DFT results

AM05 gives TiRh [P4/mmm] an enthalpy of formation of -0.73 eV per atom. In experiments on TiRh (phase not stated), the formation enthalpy is -143 kJ/mol (calorimetry at 1400 K, high-temperature mixing calorimetry). r2SCAN0 predicts that monoclinic HfO2 [P21/c] has an enthalpy of formation of -3.88 eV per atom. Experiment gives it a formation enthalpy of -1145 kJ/mol (298 K, Barin thermochemical tables). PBE0 gives gamma-Ge3N4 an enthalpy of formation of 0.03 eV per atom. In the lab, Ge3N4 (phase not stated) shows a formation enthalpy of -65.3 kJ/mol (298 K). hybrid DFT (HSE06) predicts that hexagonal Sc5Ge3 [P63/mcm] has an enthalpy of formation of -0.92 eV per atom. hybrid DFT (HSE06) predicts that KPb2Cl5 [P21/c] (remark: it relaxed far from the starting structure) has an enthalpy of formation of -1.46 eV per atom. r2SCAN+D4 predicts that orthorhombic Ag2SO4 has an enthalpy of formation of -1.01 eV per atom. As measured, it has a formation enthalpy of -715 kJ/mol (orthorhombic, 298 K). DFT-PBEsol gives monoclinic K2FeGe3Se8 [P21] an enthalpy of formation of -0.49 eV per atom. rVV10 predicts that luberoite (Pt5Se4) has an enthalpy of formation of -0.28 eV per atom. As measured, it has a formation enthalpy of -58 kcal/mol (298 K). DFT (r2SCAN) gives orthorhombic Co2Si an enthalpy of formation of -0.31 eV per atom. Experimentally, it has a formation enthalpy of -27.6 kcal/mol (Co2Si type, orthorhombic). BLYP gives monoclinic RbInS2 [C2/c] an enthalpy of formation of -1.02 eV per atom. DFT-PBEsol gives LiH [Fm-3m] an enthalpy of formation of -0.45 eV per atom. As measured, it has a formation enthalpy of -90 kJ/mol, or -0.466 eV/atom (rock salt, 298 K). rVV10 gives BaSnS2 [P21/c] an enthalpy of formation of -1.42 eV per atom.